{"compound": "rock salt silver monochloride", "space_group": "No. 225", "system": "on the r2SCAN structure", "method": "r2SCAN's gap plus its shift to 300 K, by r2SCAN's harmonic phonons, and in part a learned potential's expansion of a structure that it relaxed and DFT didn't", "computed VBM–CBM gap [eV]": 1.2, "expt.": "band gap 3.0 eV"}
{"compound": "Ba5In4Te4S7", "space_group": "Imm2", "system": "on the r2SCAN+rVV10 structure", "method": "LC-ωPBE", "computed VBM–CBM gap [eV]": 6.6, "expt.": "band gap 2.13 eV (optical absorption edge)"}
{"compound": "Mn2ZnAs2", "space_group": "No. 164", "method": "r2SCANh", "computed VBM–CBM gap [eV]": 1.2}
{"compound": "tetragonal europium(III) vanadate", "space_group": "No. 141", "system": "on the r2SCAN structure", "method": "hybrid DFT (HSE06)", "computed VBM–CBM gap [eV]": 3.4}
{"compound": "Ba2SmInTe5", "space_group": "No. 36", "method": "HSEsol", "remark": "4f levels left out", "computed VBM–CBM gap [eV]": 1.3}
{"compound": "silicon(IV) iodide (SiI4)", "space_group": "No. 205", "method": "r2SCAN-L", "computed VBM–CBM gap [eV]": 3.0}
{"compound": "Pb3BiV3O12", "space_group": "Cc", "method": "rev-vdW-DF2", "computed VBM–CBM gap [eV]": 2.6}
{"compound": "CsIO3", "space_group": "R3m", "method": "r2SCANh", "computed VBM–CBM gap [eV]": 4.3, "expt.": "band gap 4.2 eV (powder)"}